Task: estimate the PBE result for tetragonal FeLiF4 (I4_1/amd) (remark: not the ground state).
Answer: E_f -2.38 eV per atom

Q: What does PET-OMat-S (machine-learned potential) give for orthorhombic MnCrS4 (Cmmm) (remark: not the ground state)?
A: The E_f is -0.41 eV per atom.

Q: What does PBE give for ZnPbPAs (I212121)?
A: The E_f is -0.02 eV per atom.

Task: estimate the PBE result for rutile-type RuO2.
Answer: E_f -1.02 eV per atom
Experimentally, RuO2 (P42/mnm) has a formation enthalpy of -305 kJ/mol (tetragonal, 298 K).

Q: What does PBE give for orthorhombic NiCo2Tb2Si4 (Cmce)?
A: The E_f is -0.69 eV per atom.

Task: estimate the PBEsol result for hexagonal CoRhMn2Ge2 (P-6m2).
Answer: E_f -0.24 eV per atom

Task: estimate the MACE-MPA-0 (machine-learned potential) result for monoclinic ordered Ga0.5Al0.5N (Cm).
Answer: E_f -1.00 eV per atom

Q: What does PET-OMat-S (machine-learned potential) give for Nb5ZrN6 (P-3m1)?
A: The E_f is -1.06 eV per atom.

Q: What does r2SCAN give for tetragonal ZrSiO4 (P4/mmm)?
A: The E_f is -2.47 eV per atom.
As measured, ZrSiO4 (I41/amd) has a formation enthalpy of -2024 kJ/mol, or -3.496 eV/atom (298 K, NIST-JANAF thermochemical tables).

Task: estimate the vdW-DF-C09 result for rhombohedral NbKO3 (R3m) (initial symmetry R3c) (remark: doubtful: it includes the strain energy of another functional's geometry).
Answer: E_f -2.85 eV per atom
Measurements on NbKO3 (orthorhombic perovskite, Amm2) find a formation enthalpy of -1336 kJ/mol (powder, 298 K, oxide melt solution calorimetry with thermochemical cycle).

Q: What does PBE give for RuCo (P3m1) (remark: doubtful: it includes the strain energy of another functional's geometry)?
A: The E_f is 0.14 eV per atom.

Task: estimate the PBEsol+D3 result for In4AlP4Bi (Cm).
Answer: E_f -0.16 eV per atom

Task: estimate the SevenNet-l3i5 (machine-learned potential) result for cubic SrSeO4 (F-43m).
Answer: E_f -1.36 eV per atom
As measured, SrSeO4 (P21/c) has a formation enthalpy of -1143 kJ/mol (298 K).

Task: estimate the PBEsol result for monoclinic Al2LaRbAs2 (Pm) (remark: doubtful: it includes the strain energy of another functional's geometry).
Answer: E_f -0.44 eV per atom

Q: What does PET-OMAD-S (machine-learned potential) give for monoclinic ordered PbS0.375Se0.625 (P2/m)?
A: The E_f is -0.53 eV per atom.

Task: estimate the PBE result for tetragonal ordered Ti0.5Zr0.5C (P4/mmm).
Answer: E_f -0.82 eV per atom